Calculated properties

SiZrO4 in P-4m2, #115 by PBEsol → E_f -2.7 eV per atom [experiment: SiZrO4 (zircon, I41/amd): formation enthalpy = -2033.4 kJ/mol]
CaF2-type NiSi2 by PBE → cell volume per atom 13 Å³/atom [experiment: volume = 13.17 Å³/atom (diffraction)]
cubic perovskite CsSnF3 by PBEsol → K_0 47 GPa
Cu2Ga2HfSnO8 in Imm2, #44 by PBEsol → calculated band gap E_g 0.0 eV
CaMnAsBi in I4/mmm, #139, +4.5% biaxial (001) strain at constant perpendicular cell length by r²SCAN → magnetization M 0.0 Bohr magnetons per atom
PtNi3Ge2Si2 in Pm, #6 by PBEsol → cell volume per atom 13 Å³/atom
Cu2ClBr in P3m1, -0.8% biaxial strain in the (0001) plane by PBE → cell volume per atom 22 Å³/atom
Ta2CuAl5 in P4/mmm, #123 by PET-MAD-S 1.6 (machine-learned potential) → K_0 139 GPa
GeSiN2O in Cm, #8, +2% uniaxial strain parallel to [010] by PBE → cell volume per atom 13 Å³/atom
W in Im-3m, #229 by PBE → D(E) averaged from about 0.2 eV below to about 0.2 eV above E_F 0.447 states/eV per atom, mean magnitude of the group velocity on the Fermi surface 8.236 10⁵ m/s, free-carrier plasma energy averaged over all directions 7.746 eV, (ρλ)_avg over directions 8.003 10⁻¹⁶ Ω m² [experiment: plasma energy = 7 eV (infrared surface-wave interferometry); W (Im-3m): product of resistivity and mean free path = 10.1 10⁻¹⁶ Ω m² (film, by Fuchs' model, Fuchs-Sondheimer fit of resistivity against thickness)]
rhombohedral Bi, external pressure of 4.5 GPa by PBE → lattice parameter a 4.489 angstrom, c-axis lattice parameter 11.34 angstrom, crystallographic density D_x 10.52 g cm⁻³, average nearest-neighbor distance 3.071 angstrom, minimum first-shell coordination distance d_min of Bi 3.071 angstrom, longest Bi bond length in the first coordination shell 3.071 angstrom [experiment: Bi (hexagonal axes, R-3m) at ambient pressure: a = 4.546, c = 11.862 Å (298 K, asymmetric X-ray film method); Bi (native bismuth, R-3m) at ambient pressure: density = 9.8 g/cm³]
C36 Laves phase TiCo2, -2% uniaxial strain parallel to [0001] by PBEsol → mean ε_trans 0.566 %